Computed values

Within r2SCAN+rVV10, for the best-conducting or the mean polarisation, cubic Bi3 Na1 Se4 (space group Pm-3m, no. 221) is found to have a lowest plasmon energy (best-conducting or mean polarization) of 1.75 eV. hexagonal As1 In4 P3 (10-10) (space group P6_3mc, no. 186) was studied in r2SCAN+rVV10, where its E_vac − E_VBM equals 5.24 eV. Within r2SCAN+U, AlV3O9 (space group C2/c) is found to have a bulk modulus B of 49 GPa. SrC6H (space group P-6m2) was studied in r2SCAN meta-GGA, where its total magnetic moment per atom equals 0.00 μB per atom. orthorhombic Cu3 Na3 S2 Se1 (space group Cmcm, no. 63) was studied in HSE06 hybrid DFT, where its calculated min. direct gap equals 1.46 eV and its calculated energy gap including spin-orbit interaction equals 1.45 eV. Al2GeTe (space group I-42d) was studied in r2SCANh, where its total magnetic moment per atom equals 0.00 μB per atom. Within HSEsol, ilmenite-type LiNbO3 is found to have a formation energy from the elements of -2.69 eV/atom. Experimentally, LiNbO3 (hexagonal, R3c) has a formation enthalpy of -1365.2 kJ/mol (298 K). cubic Ba3 La1 Pd3 Si20 (space group Pm-3n, no. 223) was studied in r2SCAN meta-GGA, where its total magnetic moment per atom equals 0.00 μB per atom. Within r2SCAN+rVV10, monoclinic Ac1 Bi2 (space group P2_1/c, no. 14) is found to have an atomic volume of 35.7 Å3/atom. monoclinic Cu2 O2 Pb1 (space group C2/c, no. 15) (temperature: 300, mass of: Pb, mass: 85.5) was studied in Boltzmann equation in the hybrid HSE06, with Pb's mass set to 85.5, where its average κ_L at room temperature (HSE06 BTE, one element's mass modified) equals 4.05 W/mK, its phonon thermal conductivity κ_ph in the best heat-conducting direction at room temperature from HSE06 Boltzmann transport, with the mass of one atomic species altered equals 5.38 W/mK, its smallest eigenvalue of κ_lat (HSE06, phonon BTE, T = 300 K, one element's mass altered) equals 2.88 W/mK, its ratio of maximum to minimum directional lattice thermal conductivity at room temperature from the Boltzmann transport equation with HSE06 and a modified atomic mass for one element equals 1.87, its directionally averaged lattice thermal conductivity of the isotopically pure crystal at room temperature from the Boltzmann transport equation using HSE06, with an altered atomic mass for one element equals 4.08 W/mK and its phonon ⟨Γ/ω⟩ at room temperature (HSE06, BTE, modified mass for one element) equals 2.40 %. Within r2SCAN meta-GGA, rhombohedral Al6 Li1 O18 Sr6 Ta1 (space group R-3, no. 148) is found to have a ρ_calc of 4.37 g/cc, an energy above the convex hull of competing phases of 62 meV atom⁻¹ and an atomization energy per atom of 6.10 eV/atom. orthorhombic Ba1 Bi1 K1 O7 U1 (space group Ama2, no. 40) was studied in HSE06 hybrid DFT, where its formation energy from the elements equals -2.30 eV/atom. ZnAl2 (space group P4/nmm) was studied in r2SCAN+rVV10, where its total magnetic moment per atom equals 0.00 μB per atom. tetragonal N2 O1 Sn1 Zn2 (space group I-4m2, no. 119) (temperature: 300, grain: 20) was studied in HSE06 hybrid DFT, where its lattice thermal conductivity along the most conductive direction at room temperature from the Boltzmann transport equation with HSE06 equals 58.83 W/mK, its directionally averaged lattice thermal conductivity κ_L of the isotopically pure crystal at room temperature from the HSE06 phonon BTE equals 59.21 W/mK, its proportion of heat-carrying phonon scattering due to 4-phonon interactions at room temperature (Peierls-Boltzmann equation, HSE06 hybrid functional) equals 6.7 %, its Λ_50 at room temperature (phonon BTE, HSE06) equals 224.8 nm, its lattice thermal conductivity κ_a at room temperature (Boltzmann transport, HSE06 hybrid functional) equals 58.83 W/mK and its b-axis lattice thermal conductivity at room temperature (HSE06, phonon BTE) equals 58.83 W/mK. trigonal As37 B39 Ge1 Te1 (10-11) (space group P3, no. 143) was studied in r2SCAN meta-GGA, where its γ_surf equals 1.73 J m⁻². Within r2SCAN meta-GGA, the (11-20) surface of NaIO3 (space group R3c) is found to have a γ_surf of 0.33 J m⁻². Within HSE06 hybrid DFT, rhombohedral Hf1 O12 W6 (space group R-3, no. 148) is found to have a calculated min. direct gap of 0.75 eV. Within r2SCAN+D4, triclinic Br4 C3 Y4 (space group P-1, no. 2) is found to have a total magnetic moment per atom of 0.00 μB per atom. Within DD-r2SCANH with spin-orbit coupling, Mg(XeF2)2(AsF6)2 (space group Pbam) is found to have a calculated electronic band gap of 8.11 eV. tetragonal Bi1 Hf1 Nd2 O4 (space group P4/mmm, no. 123) was studied in r2SCAN meta-GGA (remark: 4f moments left out), where its total magnetic moment per atom equals 0.00 μB per atom. hexagonal K1 O12 Sr3 Ta4 (space group P-6m2, no. 187) was studied in r2SCAN meta-GGA, where its mean absorption cross section per unit volume of a small sphere in water at wavelengths from 400 to 700 nm equals 6.1 μm² per μm³. antifluorite Na2O (111) was studied in r2SCAN meta-GGA, where its γ_surf equals 0.42 J m⁻². C1b MnPtSb was studied in r2SCAN, for the best-conducting or the mean polarisation, where its lowest plasmon energy (best-conducting or mean polarization) equals 1.62 eV. Within r2SCAN+rVV10, CO2-I is found to have a bulk modulus B of 13 GPa. In experiments on CO2 (Pa-3), the bulk modulus is 8 GPa (from measured speeds of sound).